First-principles data

PBEsol predicts that FeRh2Se4 (space group No. 2) has an energy of formation of -0.36 eV per atom.
LDA+U gives GdPdSn (space group P-62m) (on the lattice of GdPdAl) a density of states within about 0.2 eV of the Fermi level of 0.343 states/eV per atom, a spin polarisation near the Fermi level of 13.02 % and a largest spin moment on one atom of 6.930 μB.
rev-vdW-DF2 gives TiMo3Se5Te3 (space group No. 8) (+2.25% (100) biaxial strain) a computed band gap of 0.00 eV.
HSE06+D3(BJ) predicts that C16H4F10N4 (space group No. 2) has a computed smallest direct gap of 3.429 eV.
PBEsol gives SmYCo (space group No. 71) (-0.5% (100) biaxial strain) (remark: doubtful) a density of states within about 0.2 eV of the Fermi level of 3.636 states/eV per atom, a spin polarisation near the Fermi level of 78.01 %, a largest spin moment on one atom of 5.538 μB, an energy relative to the unstrained cell of 0.276 meV/atom and a mean in-plane stress, positive in tension of -0.319 GPa.
HSE06 predicts that BaCu2Se2 (space group No. 62) (-1.5% (001) biaxial strain) has a computed band gap of 1.75 eV. Measurements on unstrained BaCu2Se2 (Pnma) find a band gap of 1.8 eV (powder, 295 K, diffuse reflectance).
LDA predicts that HfAuSiAs (space group No. 129) has a volume of 17.0 Å³ per atom.
r2SCAN+D4 predicts that In4Te2SeS (space group No. 160) has a hole mass (harmonic mean over directions) of 0.199 m_e.
MS0 gives Re2SiGe (space group No. 4) (remark: doubtful: it includes the strain energy of another functional's geometry) an energy of formation of 0.01 eV per atom.
RPA@r2SCAN gives TiV2C2 (space group No. 71) an energy of formation of -0.65 eV per atom.
HSE06 gives TiPdGe (space group P-62m) (+2% uniaxial strain along [1-100], other dimensions held) a computed band gap of 0.00 eV.
PBEsol gives LiIn3P2Te2 (space group No. 115) an elastic constant C13 of 31.08 GPa, an elastic constant C33 of 54.10 GPa, an elastic constant C44 of 12.95 GPa, a Poisson's ratio (Hill average) of 0.332, a longitudinal speed of sound in a polycrystal of 3.585 km/s and a transverse speed of sound in a polycrystal of 1.798 km/s.
PBEsol predicts that BaLaZnNbO6 (space group No. 1) (uniaxial strain ε = -3% along [001]) has an energy relative to the unstrained cell of 6.703 meV/atom and a uniaxial stress, positive in tension of -5.367 GPa.
mBJ gives Hf2GeSiO8 (space group P-4m2) (+1% biaxial strain in the (001) plane) a mean electron mass of 0.70 electron masses.
MACE-MPA-0 (machine-learned potential) predicts that Cu3Co5 (space group No. 25) has an energy of formation of 0.13 eV per atom.
PBEsol gives TiPt2Si6 (space group No. 164) (using the TiNi2Si6 cell parameters) a density of states within about 0.2 eV of the Fermi level of 0.402 states/eV per atom.
rev-vdW-DF2 predicts that Ga6Se5S (space group No. 156) has an energy of formation of -0.59 eV per atom.
SG4 gives Pd5CuIn4 (space group No. 123) a computed band gap of 0.00 eV.
mTASK predicts that W3MoO12 (space group No. 107) (at 3 GPa) (remark: doubtful) has a mean electron mass of 0.28 electron masses.
LDA gives TiVMoN3 (space group No. 156) a computed band gap of 0.00 eV.
HSE06 gives Au2SiSe3 (space group Cmc21) (remark: doubtful: it relaxed to a cell whose proportions differ from the given one's by over 8%) a computed band gap of 2.57 eV.
r2SCAN gives WPd2Pt (space group No. 139) a density of states within about 0.2 eV of the Fermi level of 0.520 states/eV per atom and a mean Fermi velocity of 5.097 10⁵ m/s.
PBEsol predicts that MoSi3C4 (space group No. 42) (Amm2 ordered phase) (remark: doubtful: it relaxed to a cell whose proportions differ from the given one's by over 8%) has a density of states within about 0.4 eV of the Fermi level of 0.513 states/eV per atom and an energy relative to the Pmm2 order of 79.33 meV/atom.
MACE-MPA-0+D3(BJ) (machine-learned potential) gives C3H20N4S10 (space group Fmm2) (at 0.5 GPa) a volume of 12.9 Å³ per atom.